## Ti2MoFe (P4/mmm)
PET-OMat-S (machine-learned potential) results
shear modulus (Hill average): 50.45 GPa
Young's modulus (Hill average): 138.0 GPa
elastic constant C11: 261.5 GPa
elastic constant C12: 152.7 GPa
elastic constant C13: 120.1 GPa
elastic constant C33: 256.2 GPa

## ScAl3N4 (P-43m)
DFT-LDA results
shear modulus (Hill average): 83.63 GPa
Young's modulus (Hill average): 218.4 GPa
energy of mixing from AlN and ScN in the F-43m structure: 87.06 meV/atom
Poisson's ratio (Hill average): 0.306
longitudinal speed of sound in a polycrystal: 9.361 km/s
transverse speed of sound in a polycrystal: 4.952 km/s

## MgAuCu2 (I4/mmm)
PET-OMAD-S (machine-learned potential) results
shear modulus (Hill average): 46.89 GPa
Young's modulus (Hill average): 124.0 GPa
elastic constant C11: 155.9 GPa
elastic constant C12: 90.45 GPa
elastic constant C13: 102.1 GPa
elastic constant C33: 148.7 GPa

## HfTi3Rh4Si4 (Pm)
PET-OMat-S (machine-learned potential) results
shear modulus (Hill average): 81.72 GPa
Young's modulus (Hill average): 213.1 GPa
highest zone-centre vibration of the computed cell: 396.0 cm⁻¹
energy of mixing from TiRhSi and HfRhSi in the Pnma structure: 3.331 meV/atom
Poisson's ratio (Hill average): 0.303
longitudinal speed of sound in a polycrystal: 6.071 km/s

## BeCd3Te3Se (R3m)
HSE results
shear modulus (Hill average): 19.44 GPa
Young's modulus (Hill average): 51.21 GPa
energy of mixing from BeCd3Se4 and BeCd3Te4 in the P-43m structure: 12.70 meV/atom
Poisson's ratio (Hill average): 0.317
longitudinal speed of sound in a polycrystal: 3.604 km/s
transverse speed of sound in a polycrystal: 1.865 km/s

## Sn5Si3Ge8 (Pm)
optB88-vdW results
shear modulus (Hill average): 31.36 GPa
Young's modulus (Hill average): 77.17 GPa
Poisson's ratio (Hill average): 0.231
Vickers hardness (empirical estimate): 4.735 GPa

## gray antimony (Sb)
PET-OMat-S (machine-learned potential) results
shear modulus (Hill average): 19.62 GPa
Young's modulus (Hill average): 50.35 GPa
elastic constant C11: 79.63 GPa
elastic constant C12: 29.89 GPa
elastic constant C13: 26.83 GPa
elastic constant C33: 41.48 GPa
observed: shear modulus 20.7 GPa (A7), Young's modulus 79 GPa, C11 101.3 GPa (single crystal, 295 K), C12 30.9 GPa (295 K, quoted from Pace et al.), C13 27.6 GPa (α-As type), C33 44.9 GPa (α-As type)

## Ga5AlP2As4 (Cm)
PET-OMat-S (machine-learned potential) results
shear modulus (Hill average): 41.87 GPa
Young's modulus (Hill average): 103.4 GPa
highest zone-centre vibration of the computed cell: 364.4 cm⁻¹
Poisson's ratio (Hill average): 0.235
Vickers hardness (empirical estimate): 6.322 GPa
longitudinal speed of sound in a polycrystal: 5.189 km/s

## Y5GaGe3 (Cm)
MACE-MPA-0 (machine-learned potential) results
shear modulus (Hill average): 45.79 GPa
Young's modulus (Hill average): 111.6 GPa
highest zone-centre vibration of the computed cell: 187.4 cm⁻¹
energy of mixing from Y5Ga4 and Y5Ge4 in the C2/m structure: -21.88 meV/atom
Poisson's ratio (Hill average): 0.219
longitudinal speed of sound in a polycrystal: 4.769 km/s

## TaNb4Se4 (I4/m)
PET-MAD-S 1.6 (machine-learned potential) results
shear modulus (Hill average): 56.56 GPa
Young's modulus (Hill average): 144.2 GPa
elastic constant C11: 159.7 GPa
elastic constant C12: 87.81 GPa
elastic constant C13: 71.44 GPa
elastic constant C33: 179.0 GPa

## BaMg2Bi2 (I4/mmm)
PET-OMAD-S (machine-learned potential) results
shear modulus (Hill average): 15.32 GPa
Young's modulus (Hill average): 39.56 GPa
elastic constant C11: 64.97 GPa
elastic constant C12: 11.65 GPa
elastic constant C13: 17.78 GPa
elastic constant C33: 59.78 GPa

## TiPtO4 (I4_1md)
SevenNet-0 (machine-learned potential) results
shear modulus (Hill average): 61.15 GPa
Young's modulus (Hill average): 166.9 GPa
elastic constant C11: 373.1 GPa
elastic constant C12: 53.12 GPa
elastic constant C13: 169.8 GPa
elastic constant C33: 330.2 GPa

## Zr6InC (R-3)
PET-OMAD-S (machine-learned potential) results
shear modulus (Hill average): 49.75 GPa
Young's modulus (Hill average): 128.5 GPa
elastic constant C11: 169.7 GPa
elastic constant C12: 71.41 GPa
elastic constant C13: 67.01 GPa
elastic constant C33: 176.0 GPa

## MgAg3Zn3 (P6_3/m)
PET-MAD-S 1.6 (machine-learned potential) results
shear modulus (Hill average): 27.87 GPa
Young's modulus (Hill average): 75.25 GPa
elastic constant C11: 118.7 GPa
elastic constant C12: 69.49 GPa
elastic constant C13: 61.05 GPa
elastic constant C33: 133.8 GPa

## Ta2Ti3NbW8Cr2 (Pm)
PET-OMat-S (machine-learned potential) results
shear modulus (Hill average): 59.55 GPa
Young's modulus (Hill average): 163.8 GPa
highest zone-centre vibration of the computed cell: 271.3 cm⁻¹
energy of mixing from TaNb2W4Cr and TaTi2W4Cr in the R-3m structure: -3.012 meV/atom
Poisson's ratio (Hill average): 0.375
longitudinal speed of sound in a polycrystal: 4.598 km/s

## Hf2ZrTiN4 (P3m1)
PET-OMAD-S (machine-learned potential) results
shear modulus (Hill average): 145.3 GPa
Young's modulus (Hill average): 364.6 GPa
elastic constant C11: 455.7 GPa
elastic constant C12: 157.9 GPa
elastic constant C13: 126.8 GPa
elastic constant C33: 497.5 GPa

## Ag3Cu7 (P4/mmm)
EAM (force field) results
remark: doubtful: it relaxed to a cell whose proportions differ from the given one's by over 8%
shear modulus (Hill average): 43.66 GPa
Young's modulus (Hill average): 118.3 GPa
elastic constant C11: 221.3 GPa
elastic constant C12: 85.19 GPa
elastic constant C13: 121.6 GPa
elastic constant C33: 141.8 GPa

## SrMgLaIn (F-43m)
PET-OMAD-S (machine-learned potential) results
shear modulus (Hill average): 16.94 GPa
Young's modulus (Hill average): 43.73 GPa
elastic constant C11: 43.94 GPa
elastic constant C12: 30.23 GPa
elastic constant C44: 30.53 GPa
Poisson's ratio (Hill average): 0.291

## Pt3Pd2Cu (P-3m1)
MACE-MPA-0 (machine-learned potential) results
shear modulus (Hill average): 64.50 GPa
Young's modulus (Hill average): 174.8 GPa
elastic constant C11: 330.9 GPa
elastic constant C12: 164.5 GPa
elastic constant C13: 132.7 GPa
elastic constant C33: 300.0 GPa

## Hf6B3N2 (C2/m)
PET-OMat-S (machine-learned potential) results
shear modulus (Hill average): 114.5 GPa
Young's modulus (Hill average): 283.6 GPa
highest zone-centre vibration of the computed cell: 656.7 cm⁻¹
Poisson's ratio (Hill average): 0.238
longitudinal speed of sound in a polycrystal: 5.274 km/s
transverse speed of sound in a polycrystal: 3.091 km/s

## Ba2CaMg3 (P4/mmm)
MACE-MPA-0 (machine-learned potential) results
shear modulus (Hill average): 12.40 GPa
Young's modulus (Hill average): 30.16 GPa
elastic constant C11: 27.99 GPa
elastic constant C12: 14.79 GPa
elastic constant C13: 12.28 GPa
elastic constant C33: 25.17 GPa

## Sn3GeS6SeTe (Cm)
PET-OMat-S (machine-learned potential) results
shear modulus (Hill average): 23.13 GPa
Young's modulus (Hill average): 57.65 GPa
highest zone-centre vibration of the computed cell: 299.3 cm⁻¹
energy of mixing from Sn4S6SeTe and Ge4S6SeTe in the R3m structure: 7.841 meV/atom
Poisson's ratio (Hill average): 0.246
longitudinal speed of sound in a polycrystal: 3.864 km/s

## MgPb7S8 (C2/m)
PET-OMAD-S (machine-learned potential) results
shear modulus (Hill average): 26.01 GPa
Young's modulus (Hill average): 66.93 GPa
highest zone-centre vibration of the computed cell: 246.6 cm⁻¹
Poisson's ratio (Hill average): 0.287
longitudinal speed of sound in a polycrystal: 3.461 km/s
transverse speed of sound in a polycrystal: 1.892 km/s

## Sr2ZnO3 (Immm)
MACE-MPA-0 (machine-learned potential) results
shear modulus (Hill average): 48.06 GPa
Young's modulus (Hill average): 123.3 GPa
Poisson's ratio (Hill average): 0.283
longitudinal speed of sound in a polycrystal: 5.516 km/s
transverse speed of sound in a polycrystal: 3.032 km/s
elastic Debye temperature: 405.5 K

## Mo10CuRhAl4 (I-42m)
PET-OMAD-S (machine-learned potential) results
shear modulus (Hill average): 104.3 GPa
Young's modulus (Hill average): 270.0 GPa
highest zone-centre vibration of the computed cell: 373.5 cm⁻¹
energy of mixing from Mo5CuAl2 and Mo5RhAl2 in the P-4m2 structure: 0.222 meV/atom
Poisson's ratio (Hill average): 0.295
longitudinal speed of sound in a polycrystal: 6.413 km/s

## MnNiP (P4/nmm)
PET-OMat-S (machine-learned potential) results
shear modulus (Hill average): 86.58 GPa
Young's modulus (Hill average): 223.5 GPa
elastic constant C11: 282.9 GPa
elastic constant C12: 139.1 GPa
elastic constant C13: 101.9 GPa
elastic constant C33: 351.6 GPa

## Lu2Hf4C3N3 (P2/m)
SevenNet-l3i5 (machine-learned potential) results
shear modulus (Hill average): 140.3 GPa
Young's modulus (Hill average): 345.1 GPa
highest zone-centre vibration of the computed cell: 653.2 cm⁻¹
Poisson's ratio (Hill average): 0.229
longitudinal speed of sound in a polycrystal: 5.678 km/s
transverse speed of sound in a polycrystal: 3.365 km/s

## Ag2In2SeTe3 (C2)
PET-OMAD-S+D3(BJ) (machine-learned potential) results
shear modulus (Hill average): 12.27 GPa
Young's modulus (Hill average): 33.88 GPa
Poisson's ratio (Hill average): 0.381

## SrAl2Te4 (P4/nbm)
PET-OMat-S (machine-learned potential) results
shear modulus (Hill average): 13.61 GPa
Young's modulus (Hill average): 33.92 GPa
elastic constant C11: 31.79 GPa
elastic constant C12: 16.97 GPa
elastic constant C13: 11.68 GPa
elastic constant C33: 60.45 GPa

## TaCu2Co3Al3 (Amm2)
MACE-MPA-0 (machine-learned potential) results
shear modulus (Hill average): 53.40 GPa
Young's modulus (Hill average): 142.6 GPa
highest zone-centre vibration of the computed cell: 338.0 cm⁻¹
Poisson's ratio (Hill average): 0.335
longitudinal speed of sound in a polycrystal: 5.174 km/s
transverse speed of sound in a polycrystal: 2.578 km/s

## Ba4SnP (P4/mmm)
MACE-MPA-0 (machine-learned potential) results
shear modulus (Hill average): 8.79 GPa
Young's modulus (Hill average): 23.62 GPa
elastic constant C11: 40.99 GPa
elastic constant C12: 25.11 GPa
elastic constant C13: 12.03 GPa
elastic constant C33: 46.74 GPa

## HfTi3Pt18In2 (I4mm)
PET-OMAD-S (machine-learned potential) results
shear modulus (Hill average): 94.52 GPa
Young's modulus (Hill average): 248.7 GPa
highest zone-centre vibration of the computed cell: 250.1 cm⁻¹
energy of mixing from Ti2Pt9In and Hf2Pt9In in the P4/mmm structure: 2.814 meV/atom
Poisson's ratio (Hill average): 0.316
longitudinal speed of sound in a polycrystal: 4.372 km/s